Simulation summary

We ran DFT-r2SCAN on Sc9Bi3CN2 in P-3m1 and found that its volume per atom is 18.4 Å3/atom. When ScHfP2 in I4_1/amd is calculated with r2SCAN+SOC, the volume per atom is 18.2 Å3/atom. We ran DFT-HSE06 on BeAg2SiTe4 in I-4 and found that its volume per atom is 28.0 Å3/atom. We ran DFT-r2SCAN on Ag4Hg2SiGeS6Te2 in Pm and found that its volume per atom is 24.6 Å3/atom. When CaMg3B16 in Pm is calculated with DFT-PBEsol, the volume per atom is 9.0 Å3/atom. When BaAu2AgGa in I-4m2 is calculated with PET-OMAD-S (machine-learned potential), the volume per atom is 23.0 Å3/atom. When Zr3TaTe8 in R-3m is calculated with r2SCAN+D3(BJ), the volume per atom is 30.6 Å3/atom. We ran MACE-MPA-0 (machine-learned potential) on Li6LaCeBi4 in C2/m and found that its volume per atom is 24.2 Å3/atom. We ran DFT-r2SCAN on Co3PtNi2Cu2Al8 in I4mm and found that its volume per atom is 12.3 Å3/atom. We ran DFT (LDA) on CsKTaBr4I2 in I-4m2 and found that its volume per atom is 32.4 Å3/atom. When OsAl2 in I4/mmm is calculated with PET-MAD-S 1.6+D3(BJ) (machine-learned potential), the volume per atom is 13.7 Å3/atom. When Cd3ZnTeSe3 in Cm is calculated with PET-OMat-S (machine-learned potential), the volume per atom is 29.7 Å3/atom. When Mg2HfO4 in C2/m is calculated with DFT-PBEsol, the volume per atom is 12.8 Å3/atom. We ran MACE-MPA-0 (machine-learned potential) on Ga2Al3Sb2P3 in Cm and found that its volume per atom is 23.9 Å3/atom. We ran DFT-PBEsol on La3PtCu in C2/m and found that its volume per atom is 26.7 Å3/atom. We ran MACE-MPA-0 (machine-learned potential) on HgGe2Se2Te in Cm and found that its volume per atom is 25.7 Å3/atom. We ran EAM (force field) on Pd5Ag2 in C2/c and found that its volume per atom is 15.3 Å3/atom. When Sr4Pb4Si3Ge in Pm is calculated with DFT-PBEsol, the volume per atom is 27.9 Å3/atom. We ran r2SCAN+D3(BJ) on TaWN2 in Cmc21 and found that its volume per atom is 10.4 Å3/atom. We ran DFT-HSE06 on Sr2SiO4 in Fddd and found that its volume per atom is 15.1 Å3/atom. We ran SevenNet-0 (machine-learned potential) on ordered Ba0.25Ca0.75O in Pm-3m and found that its volume per atom is 16.7 Å3/atom. When Au3Zn5Cu3 in Cm is calculated with DFT-r2SCAN, the volume per atom is 14.1 Å3/atom. We ran EAM (force field) on PdCu4 in I4/m and found that its volume per atom is 12.5 Å3/atom. As measured, PdCu4 (P42/m) has a volume of 12.44 Å³/atom (diffraction). We ran PET-OMat-S (machine-learned potential) on W2Mo2Ni in P1 and found that its volume per atom is 15.1 Å3/atom. When Pb3Sn2S4Se in I4mm is calculated with PET-OMat-S (machine-learned potential), the volume per atom is 27.1 Å3/atom. We ran PET-OMat-S (machine-learned potential) on Cd5ZnS4Te2 in Pmm2 and found that its volume per atom is 28.2 Å3/atom. When Ag2ZnAsS4 in I-4 is calculated with DFT-PBEsol, the volume per atom is 21.6 Å3/atom. We ran DFT-PBEsol on ordered Sn1.5Si0.5C in P1 and found that its volume per atom is 19.1 Å3/atom. We ran SCAN on Cu3VSSe3 in R3m and found that its volume per atom is 20.9 Å3/atom. We ran rev-vdW-DF2 on VSn2TaTe7Se in Pm and found that its volume per atom is 28.5 Å3/atom. We ran DFT-PBEsol on YScAlInN4 in P2/m and found that its volume per atom is 11.6 Å3/atom. We ran DFT-PBEsol on Zn2SnGeP4 in Pm and found that its volume per atom is 21.0 Å3/atom.